* C20H10N2 (space group P-1, triclinic), at 1.5 GPa: rVV10 (remark: doubtful: two programs disagree under rVV10) direction-averaged hole mass mh (harmonic mean) 2.662 m₀
* MoW3N4 (space group Fdd2, orthorhombic): DFT-r2SCAN atomic volume 10.2 A^3/atom
* Ga6Se3S2 (space group R-3m): DFT-r2SCAN atomic volume 20.8 A^3/atom
* C2H6Zn (space group P2_1/c, monoclinic), at 2 GPa: HSE06+D3 electron effective mass 0.95 m₀
* Ni3Ir4V (space group I4/mmm, tetragonal): BLYP density of states N(E) averaged over approximately EF ± 0.2 eV 1.144 states/eV per atom
* cristobalite-like GeSe2 (space group I-42d, tetragonal): DFT-HSE06 theoretical direct band gap 2.840 eV [experiment: GeSe2 (P21/c): band gap 2.74 eV (at an unstated temperature)]
* FeB (space group Cmcm, orthorhombic), +1% uniaxial strain along [010]: DFT-PBEsol atomic volume 7.8 A^3/atom [experiment: unstrained FeB (Pnma): volume 8.23 Å³/atom (300 K, diffraction)]
* LaHfSbO6 (space group P312): MACE-MPA-0 (machine-learned potential) c44 52.45 GPa, isotropic Poisson ratio (VRH) 0.304, polycrystalline P-wave velocity 5.372 km/s, isotropic aggregate VS 2.848 km/s, ΘD (elastic) 387.1 K
* NiRuSi (space group P4/nmm, tetragonal): DFT-r2SCAN density of states N(E) averaged over approximately EF ± 0.2 eV 0.520 states/eV per atom, spin polarization around the Fermi energy -44.03 %, maximum local spin moment 1.186 Bohr magnetons
* AuW3 (space group Pm-3n, cubic), +0.8% uniaxial strain along [111]: r²SCAN+SOC atomic volume 16.0 A^3/atom
* SnAl2MgO6 (space group P-3m1, trigonal): HSE06+D3 a-axis lattice constant 3.070 angstrom, unit cell dimension c 13.75 angstrom, volumetric mass density 4.334 g/cm^3, mean distance to the closest neighbouring atom 1.870 angstrom
* Ga4In3BAs8 (space group P3m1, trigonal): DFT-r2SCAN ΔEf -0.24 eV atom⁻¹
* AlCsS2 (space group R-3m, rhombohedral): DFT-r2SCAN electron effective mass 0.45 m₀
* tetragonal CHN (space group I4mm), at 3 GPa: PBEsol+D3 (remark: doubtful) direction-averaged hole mass mh (harmonic mean) 2.242 m₀
* Rh2PuSi2 (space group I4/mmm, tetragonal), +3% biaxial strain in the (100) plane, other dimensions held: DFT-PBEsol (remark: not the ground state) density of states N(E) averaged over approximately EF ± 0.2 eV 1.704 states/eV per atom, spin polarization around the Fermi energy 75.00 %, maximum local spin moment 5.086 Bohr magnetons, average in-plane stress (tensile positive) 9.307 GPa
* Sc3CoIn2 (space group P4/mmm): WC density of states N(E) averaged over approximately EF ± 0.2 eV 0.521 states/eV per atom, spin polarization around the Fermi energy -10.35 %, maximum local spin moment 0.705 Bohr magnetons
* SnAg2MgTe3Se (space group Amm2, orthorhombic), Cm order with 42% unlike pairs: PET-OMat-S (machine-learned potential) ΔEf -0.36 eV atom⁻¹
* Ti2ZrMoO8 (space group P422, tetragonal), at 3 GPa: DFT-r2SCAN atomic volume 10.1 A^3/atom
* Pd2Ge3 (space group P6_3/mmc, hexagonal): rMS-RPBEl theoretical band gap Eg 0.00 eV
* BaAg2SiO3Se (space group Cmm2), -1% biaxial strain in the (100) plane: DFT-r2SCAN atomic volume 17.7 A^3/atom
* Ru2SrS6 (space group P-31m, trigonal): AM05 ΔEf -0.52 eV atom⁻¹
* AlPt3 (space group I4/mmm, tetragonal): PET-OMAD-S (machine-learned potential) atomic volume 14.7 A^3/atom
* orthorhombic IrSi: DFT-r2SCAN a-axis lattice constant 5.545 angstrom, cell length b 3.269 angstrom, unit cell dimension c 6.263 angstrom, volumetric mass density 12.89 g/cm^3, mean distance to the closest neighbouring atom 2.409 angstrom, shortest Ir–neighbor distance in the first coordination shell 2.409 angstrom [experiment: a = 5.558, b = 3.211, c = 6.273 Å (diffraction, on the paper's own axes), density 13.1 g/cm³]
* C14H10Br4FeS9 (space group P-1, triclinic): rVV10+SOC maximum local spin moment 3.625 Bohr magnetons, magnitude of the largest atomic orbital magnetic moment 0.072 Bohr magnetons
* GaCdAgTe2Se (space group Cc, monoclinic), -3% biaxial strain in the (100) plane: MACE-MPA-0 (machine-learned potential) atomic volume 30.2 A^3/atom
* C14H8ClNO2 (space group P2_12_12_1, orthorhombic), at 4.5 GPa: rVV10 (remark: without LO-TO splitting) highest-frequency Γ mode without LO–TO splitting 3187 cm-1
* Ga2Ni4FeMn (space group P4/mmm, tetragonal): PBEsol+SOC (remark: doubtful: the result may owe much to the strain of another method's geometry) density of states N(E) averaged over approximately EF ± 0.2 eV 0.856 states/eV per atom
* Co5PdFe2 (space group R3m): SevenNet-l3i5 (machine-learned potential) c44 47.46 GPa, isotropic Poisson ratio (VRH) 0.313, polycrystalline P-wave velocity 5.105 km/s, isotropic aggregate VS 2.663 km/s, ΘD (elastic) 389.7 K
* BiAgCa (space group P6_3mc, hexagonal): r²SCANh theoretical band gap Eg 0.38 eV
* BiPtMgLi (space group F-43m, cubic): DFT-HSE06 ΔEf -0.58 eV atom⁻¹
* Ni16RuCo (space group C2/m, monoclinic): HSE12s magnetization M 0.96 μB/atom
* AlPd3 (space group Pm-3m, cubic): DFT-PBEsol density of states N(E) averaged over approximately EF ± 0.2 eV 0.808 states/eV per atom, Fermi-surface average of vF 3.507 10⁵ m/s